First-principles data

hexagonal lanthanum oxide (space group #164) was studied in RPBE, Reuss's bound, as under hydrostatic pressure, where its bulk modulus equals 101 GPa. In the lab, it shows a bulk modulus of 113 GPa (A-type hexagonal).
C15 CaAl$_{2}$ was studied in PBE0, where its bulk modulus equals 59 GPa. When CaAl2 (Fd-3m) is measured, the bulk modulus is 47 GPa.
monoclinic zinc tungstate was studied in B3LYP, where its bulk modulus equals 129 GPa. In experiments on it, the bulk modulus is 145 GPa (wolframite).
Within OFR2, body-centered cubic tantalum is found to have a bulk modulus of 208 GPa. As measured, it has a bulk modulus of 196.3 GPa.
Within PET-OMAD, Reuss's bound at 300 K, on a structure that the potential relaxed and DFT didn't, wolframite-type indium niobate is found to have a bulk modulus of 164 GPa. As measured, InNbO4 (P2/c) has a bulk modulus of 179 GPa (wolframite).
K2Mg(CO3)2 (space group R-3m) was studied in SCAN, where its bulk modulus equals 69 GPa. Experimentally, K2Mg(CO3)2 (R-3m) has a bulk modulus of 57 GPa (single crystal, synchrotron single-crystal XRD in a diamond-anvil cell).
NaOsO3 (space group Pnma) was studied in optB88-vdW, where its bulk modulus equals 158 GPa. Measurements on NaOsO3 (Pnma) find a bulk modulus of 152 GPa (orthorhombic perovskite, synchrotron XRD compression to 41 GPa).
Pb3Bi2S6 (space group Cmcm) was studied in optB86b-vdW, where its bulk modulus equals 54 GPa.